First-principles data

According to evGW0@r2SCAN, CdZn5Se6 (space group P-4m2) has a computed smallest direct gap of 2.441 eV. Experiment gives CdZn5Se6 (alloy, F-43m) a band gap of 2.43 eV (295 K, free-exciton photoluminescence).